Simulation summary

Calculations on the Sb4Se3Te3 (010) surface (C2/m, no. 12) (6.2 Å film) with GGA-PBE yield a calculated minimum vertical band gap of 0.226 eV.
With HSE06@PBE, we obtain for Al4P3As (Cm, no. 8) a calculated minimum vertical band gap of 2.438 eV.
Calculations on W2MoSi6 (C222) with HSEsol yield a calculated minimum vertical band gap of 1.015 eV.
When Mg2Si (Fm-3m) is measured, the smallest direct gap is 2.17 eV (roughly, at 77 K, by reflectivity). Calculations on beta-Mg2Si with GGA-PBEsol (remark: doubtful: the gap is so narrow that the bands may be crossed or inverted) yield a calculated minimum vertical band gap of 1.876 eV.
With GGA-PBE, we obtain for the orthorhombic Ta3N5 (001) surface (10.3 Å film) a calculated minimum vertical band gap of 1.396 eV.
Calculations on the In2PAs (11-20) surface (P3m1, no. 156) (8.4 Å film) with r2SCAN+D3(BJ) yield a calculated minimum vertical band gap of 1.671 eV.
Calculations on the HCdOCl (11-20) surface (P6_3mc, no. 186) (7.3 Å film) with HSE06@PBE yield a calculated minimum vertical band gap of 4.609 eV.
Experimentally, bulk SiO2 (P42/mnm) has an optical gap of 8.75 eV (single crystal, 290 K, optical absorption threshold). With HSE06@PBE, we obtain for the (110) surface of stishovite (SiO2) (P42/mnm) (8.8 Å film) a calculated minimum vertical band gap of 5.621 eV.
With PBE+D3(BJ), we obtain for HfSSe (Cm, no. 8) a calculated minimum vertical band gap of 0.784 eV.
With HSE06@PBE, we obtain for a two-dimensional (2D) nanosheet of BiSbS3 (C2/m, no. 12) (1 layer) a calculated minimum vertical band gap of 2.068 eV.
Measurements on bulk InGaO3 (β-Ga2O3 type, C2/m) find a band gap of 3.3 eV (approximate). Calculations on the monoclinic InGaO3 (100) surface (C2/m, no. 12) (19.1 Å film) with r2SCANh yield a calculated minimum vertical band gap of 3.255 eV.
Calculations on the MgZnSe2 (11-20) surface (R3m, no. 160) (6.1 Å film) with PBEsol+D3(BJ) yield a calculated minimum vertical band gap of 2.269 eV.
Measurements on bulk SrCl2 (Fm-3m) find a band gap of 7.5 eV. With r2SCAN+rVV10+SOC, we obtain for the fluorite-type SrCl2 (111) surface (Fm-3m, no. 225) (16.0 Å film) a calculated minimum vertical band gap of 6.042 eV.
With PBEsol+D3(BJ), we obtain for the (11-20) surface of ZnSiCS (R3m) (8.2 Å film) a calculated minimum vertical band gap of 0.915 eV.
As measured, bulk HfO2 (monoclinic, P21/c) has a smallest direct gap of 5.61 eV (powder, 300 K, diffuse reflectance). Calculations on the monoclinic HfO2 (010) surface (P2_1/c, no. 14) (5.2 Å film) with PBE0@PBE yield a calculated minimum vertical band gap of 4.196 eV.
Calculations on HfZrS4 (C2/m) with rev-vdW-DF2 yield a calculated minimum vertical band gap of 0.732 eV.